{"compound": "SnSi5Ge6", "space_group": "Cm", "method": "GFN1-xTB (tight binding)", "remark": "doubtful: the gap is so narrow that the bands may be inverted", "hole effective mass (harmonic mean over directions) [m0]": 0.186}
{"compound": "NaLiPd6", "space_group": "C2/m, #12", "system": "(001) biaxial strain, ε = +1%", "method": "r2SCAN meta-GGA", "longest Li–X distance (X = first-shell neighbor) [Å]": 2.828, "εzz (z normal to the (001) plane) [%]": -1.290}
{"compound": "monoclinic ZrO2", "space_group": "P21/c", "method": "DFT-LDA", "remark": "doubtful: it includes the strain energy of another functional's geometry", "energy relative to the Pbcn phase [meV/atom]": -101.3}
{"compound": "CaWO4", "space_group": "I4_1/amd, #141", "measured": "CaWO4 (tetragonal, I41/a): density 6.12 g/cm³ (293 K, X-ray density)", "method": "DFT (PBE)", "unit-cell edge length a [Å]": 7.446, "unit cell dimension c [Å]": 6.722, "density [g/cm3]": 5.132, "nearest-neighbor distance averaged over all atoms [Å]": 1.889}
{"compound": "KTaO3", "space_group": "Cmcm, #63", "measured": "KTaO3 (perovskite, Pm-3m): formation enthalpy -2.919 eV/atom (powder, calorimetry)", "method": "r2SCAN+rVV10", "ΔEf [eV/atom]": -2.7}
{"compound": "rutile-type CuF2", "space_group": "P4_2/mnm, #136", "system": "(001) biaxial strain, ε = +1.2%", "method": "DFT (PBEsol)", "net spin moment [μB/atom]": 0.3}
{"compound": "Zn2STe", "space_group": "P-4m2, #115", "system": "-2.25% (110) biaxial strain, out-of-plane dimension fixed", "method": "rev-vdW-DF2", "me* [m0]": 0.11}
{"compound": "VTiCN", "space_group": "R3m, #160", "method": "DFT (PBEsol)", "mean atomic volume [Å³/atom]": 9}
{"compound": "TiBrCl", "space_group": "Imma, #74", "method": "DFT (PBE)", "remark": "doubtful", "me* [m0]": 1.41}
{"compound": "NiPd", "space_group": "P4mm, #99", "method": "MACE-MPA-0 (machine-learned potential)", "polycrystalline transverse sound velocity [km s⁻¹]": 2.581, "elastic Debye temperature θD [K]": 364.0}
{"compound": "CSiO4", "space_group": "Imm2", "method": "r2SCAN meta-GGA", "ΔEf [eV/atom]": -1.9}
{"compound": "Ru4Ir", "space_group": "Cm, #8", "system": "+1.5% [010] uniaxial strain", "method": "DFT (PBEsol)", "DOS near EF (about ±0.2 eV) [states/eV per atom]": 0.778, "energy relative to the unstrained structure [meV/atom]": 4.834, "tension-positive uniaxial stress [GPa]": 7.744}